Simulation summary

## Cd3PbTe4 (space group Pm-3m)
LDA results
theoretical band gap E_g: 0.0 eV

## Zr3Ni4Ge2Si2 (space group Immm, no. 71), +1% biaxial strain in the (010) plane
LDA results
density of states N(E) averaged over approximately E_F ± 0.4 eV: 0.422 states/eV per atom

## Mg7MnO8 (space group P4/mmm), -1% uniaxial strain along [110]
MACE-MPA-0+D3(BJ) (machine-learned potential) results
strain energy E_s: 0.805 meV per atom
longitudinal stress in uniaxial tension (+) or compression (−): -2.697 GPa

## Sn2ZrPbO6 (space group P4mm, no. 99), at 7.5 GPa
MACE-MPA-0+D3(BJ) (machine-learned potential) results
volume per atom: 14 Å3/atom

## LaAu2Cd2 (space group I4/mmm, no. 139)
r2SCAN results
theoretical density: 10.72 g/cc
nearest-neighbor distance averaged over all atoms: 2.895 Å
unit-cell parameter a: 4.222 Å
unit-cell parameter c: 13.17 Å
average Cd-site bond length (8 nearest neighbors): 2.920 Å

## Cu9ZnGa2 (space group P4/mmm, no. 123)
PET-OMat-S (machine-learned potential) results
G_VRH: 41.05 GPa
VRH Young's modulus: 110.4 GPa
c11: 142.9 GPa
c12: 106.5 GPa
c13: 106.9 GPa
c33: 143.0 GPa

## CdHgZn2S4 (space group Pm, no. 6)
SevenNet-l3i5+D3(BJ) (machine-learned potential) results
remark: without LO-TO splitting
highest optical phonon frequency at Γ: 312 cm^-1

## BeAu2GeSe4 (space group Ama2)
MACE-MPA-0 (machine-learned potential) results
remark: without LO-TO splitting
highest optical phonon frequency at Γ: 473 cm^-1

## La7YO12 (space group Pm), +1.6% biaxial strain in the (001) plane
optB88-vdW results
theoretical band gap E_g: 2.5 eV

## Sm2CrMoO8 (space group I-4m2, no. 119), +4.5% uniaxial strain along [001], other dimensions held
PBEsol results
density of states N(E) averaged over approximately E_F ± 0.4 eV: 1.404 states/eV per atom
spin polarisation near the Fermi level: 98.05 %
largest local spin magnetic moment μ_spin: 5.329 Bohr magnetons
strain energy E_s: 17.37 meV per atom
longitudinal stress in uniaxial tension (+) or compression (−): 7.691 GPa

## Ag2HgPbSe4 (space group Pmn2_1, no. 31)
SevenNet-0 (machine-learned potential) results
E_f: -0.2 eV per atom

## Ta3CoAu2Zn6 (space group Cmmm, no. 65)
PET-OMat-S (machine-learned potential) results
remark: not the ground state
B_0: 135 GPa

## ordered In0.75Ga0.25P (space group I-42m, no. 121)
BEEF-vdW results
Θ_D (elastic): 315.9 K

## BaCaBiBr (space group R-3m), -3% uniaxial strain along [1-100]
WC results
conduction-band effective mass: 0.22 m0

## Hf4O4TeS3 (space group Amm2, no. 38)
rev-vdW-DF2 results
energy measured from that of the I4mm ordering with an unlike-pair fraction of 57%: 1.320 meV per atom

## HfWV2C4 (space group C2/m)
r2SCAN results
E_f: -0.5 eV per atom

## C28H14O6 (space group P2_1/c, no. 14), at 8 GPa
r2SCANh results
theoretical minimum direct energy gap: 0.903 eV

## HfPdNiAl (space group P-6m2)
optB88-vdW results
remark: doubtful: it includes the strain energy of another functional's geometry
E_f: -0.7 eV per atom

## CsCuF3 (space group P4/mbm, no. 127)
PBEsol results
theoretical band gap E_g: 0.0 eV

## TiNbZn4 (space group F-43m, no. 216)
PET-MAD-S 1.6 (machine-learned potential) results
G_VRH: 76.23 GPa
VRH Young's modulus: 191.6 GPa
c11: 237.6 GPa
c12: 77.88 GPa
c44: 73.90 GPa
ν_VRH: 0.257

## FeCo2Ni (space group P4/mmm, no. 123)
EAM (force field) results
B_0: 161 GPa

## AsSb5 (space group Cm, no. 8)
rev-vdW-DF2 results
theoretical band gap E_g: 0.0 eV

## CdBeSeTe (space group R3m, no. 160)
r2SCAN results
remark: without LO-TO splitting
highest optical phonon frequency at Γ: 467 cm^-1

## BaOsF6 (space group R-3m, no. 166), at 2.5 GPa
r2SCAN results
remark: doubtful: the result may have an error that comes from the set-up or the analysis
largest local spin magnetic moment μ_spin: 1.204 Bohr magnetons

## MoCr2Ge (space group Ama2)
PET-OMat-S (machine-learned potential) results
E_f: -0.1 eV per atom

## Au4SnSb (space group P4mm, no. 99)
PBEsol results
E_f: -0.1 eV per atom

## V3Se4Te2 (space group P3m1)
r2SCAN+D3(BJ) results
E_f: -0.7 eV per atom

## AlTe2 (space group P-1, no. 2)
LDA (VWN) results
theoretical band gap E_g: 0.2 eV

## La4As2SbBi (space group P2/m, no. 10)
r2SCAN results
unit-cell parameter a: 7.816 Å
cell length b: 4.513 Å
unit-cell parameter c: 7.872 Å
theoretical density: 6.566 g/cc
nearest-neighbor distance averaged over all atoms: 3.161 Å
∠(a, c) of the conventional cell: 109.3 °

## TaNbCo5Ni (space group P4/mmm, no. 123)
RPA@PBEsol results
remark: doubtful: it includes the strain energy of another functional's geometry
E_f: -0.1 eV per atom

## ordered GeSe0.25Te0.75 (space group Pm, no. 6)
B1WC results
remark: doubtful: the step to a band edge, which was taken from another method's bands, may not hold here
theoretical band gap E_g: 0.9 eV

## Mn3Sn (space group Fm-3m, no. 225), -1.5% uniaxial strain along [001]
rVV10 results
remark: not the ground state; doubtful
density of states N(E) averaged over approximately E_F ± 0.2 eV: 0.777 states/eV per atom
average v_F: 1.682 10⁵ m/s
spin polarisation near the Fermi level: 96.71 %
largest local spin magnetic moment μ_spin: 3.013 Bohr magnetons
MAE per atom (> 0 for easy axis): -0.016 meV per atom
uniaxial magnetocrystalline anisotropy constant K_u (positive for easy axis): -0.185 MJ/m³
observed: unstrained Mn3Sn (P63/mmc): ordered moment 2.54 μB (single crystal, for Mn, single-crystal neutron diffraction at 300 K)